| crystal | space group | system | method | remark | result | observed |
|---|---|---|---|---|---|---|
| ScTa2 | Fd-3m, #227 | - | DFT-PBEsol | - | atomic volume 20 Å³ per atom | - |
| GeClBr | C2/m, #12 | at a pressure of 1 GPa | RS-DDH | - | computed direct band gap 3.679 eV | - |
| InGa2P2As | I-4m2, #119 | at a pressure of 2 GPa | GW (G0W0@r2SCAN) | - | computed direct band gap 1.823 eV | - |
| ordered ScSb0.2P0.8 | Immm, #71 | - | DFT-PBEsol | - | atomic volume 19 Å³ per atom | - |
| K3Ag3As2 | R-3m | - | r2SCAN+D3(BJ) | - | atomic volume 27 Å³ per atom | volume 27.64 Å³/atom (diffraction) |
| In4Sn4Bi3Sb | P-43m, #215 | - | DFT-r2SCAN | - | density 6.967 g cm⁻³; average nearest-neighbor distance 3.170 Å; length of lattice vector a 7.375 Å; mean separation ⟨d⟩ between bismuth and its 4 closest neighbors 3.217 Å; mean separation ⟨d⟩ between antimony and its 4 closest neighbors 3.124 Å | - |
| Ag4HClBr2 | P2/m, #10 | - | DFT-HSE06 | - | computed direct band gap 1.775 eV | - |
| ordered Sn0.125Ge0.125Si0.75 | Pm, #6 | [100], [001] shear strain component = +2.25% | DFT-r2SCAN | doubtful: the gap is so narrow that the bands may be crossed or inverted | computed direct band gap 0.279 eV | - |
| CsNa2TlCl4 | P2/m, #10 | - | DFT-r2SCAN | doubtful | effective mass of electrons 1.15 mₑ | - |
| WVSiGe3 | Amm2 | - | MS-B86bl | - | computed band gap 0.0 eV | - |
| KCdSbCl6 | P312 | - | DFT-r2SCAN | - | atomic volume 31 Å³ per atom | - |
| Hf3SnO8 | P2, #3 | - | DFT-PBEsol | - | E_f -3.2 eV atom⁻¹ | - |
| MgSiAs2 | Cm | - | DFT-HSE06 | doubtful: it includes the strain energy of another functional's geometry | E_f -0.3 eV atom⁻¹ | - |
| ZrTaSi | P4/nmm | - | TM | - | E_f -0.8 eV atom⁻¹ | - |
| MnPd5P | P4/mmm | - | DFT-PBEsol | - | E_f -0.4 eV atom⁻¹ | - |
| In3GaAl2N6 | P3m1 | - | DFT-HSE06 | - | E_f -0.4 eV atom⁻¹ | - |
| Ti2WB2 | P4/mbm, #127 | - | DFT-HSE06 | doubtful: it includes the strain energy of another functional's geometry | E_f -0.7 eV atom⁻¹ | - |
| NiAlGe | F-43m, #216 | - | DFT-PBEsol | - | atomic volume 15 Å³ per atom | - |
| Re4S4Te3Se | R3m, #160 | - | DFT-PBEsol | - | atomic volume 20 Å³ per atom | - |
| PdCuSb2 | P-3m1, #164 | - | rSCAN | - | density of states within about 0.2 eV of the Fermi energy 0.373 states/eV per atom; average v_F 8.095 10⁵ m/s | - |
| In3As2P | I-4m2, #119 | - | PBEsol0 | - | computed band gap 1.0 eV | In3As2P (alloy, F-43m): band gap 0.7 eV (0 K, transmission edge and photoluminescence) |
| zinc-blende InSb | F-43m, #216 | ε_biax = +2% in the (001) plane | TASK | doubtful: the gap is so narrow that the bands may be crossed or inverted | computed band gap 0.1 eV | unstrained InSb (sphalerite, F-43m): band gap 0.17 eV (300 K, direct) |
| Ruddlesden–Popper Sr3Ti2O7 | I4/mmm | +1.5% shear strain between [100] and [001] | DFT-r2SCAN | - | energy difference ΔE with respect to the unstrained lattice 0.753 meV/atom; shearing stress (τ) 1.245 GPa | - |
| MgAgCu2 | P4/mmm, #123 | at the lattice parameters of MgRhCu2 | DFT-r2SCAN | - | average nearest-neighbor distance 2.615 Å; average of the 12 shortest interatomic distances from the Ag site 2.655 Å | - |
| SrO2 | Pna21 | - | HSE06+BSE | - | lowest direct exciton binding energy 2.518 eV; E_X (lowest bright state) 5.005 eV; refractive index at 589 nm including excitonic effects 1.824 | - |
| TaNb2Mo | Immm, #71 | - | DFT-r2SCAN | - | ρ(300 K) 14 uOhm cm | - |
| Hf2TiSiC4 | P3m1 | at 8 GPa | DFT-HSE06 | - | atomic volume 13 Å³ per atom | - |
| Pb3GeO4 | I4mm, #107 | - | DFT-r2SCAN | - | E_f -1.2 eV atom⁻¹ | - |
| NaN3 | I4/mcm, #140 | - | optPBE-vdW | - | lowest Γ-point phonon frequency excluding acoustic modes (imaginary reported as negative) 122.5 cm⁻¹ | - |
| VMoSi3Ge | Cm, #8 | ε_biax = +4.5% in the (100) plane | DFT-r2SCAN | - | maximum first-shell bond length around vanadium 2.722 Å; strain perpendicular to the (100) plane -1.520 % | - |
| KBrCl2 | R-3m, #166 | - | DFT-PBEsol | - | atomic volume 28 Å³ per atom | - |
| Sc2O2S | P-3m1, #164 | - | mBJ | doubtful | hole effective mass (harmonic mean over directions) 0.917 mₑ | - |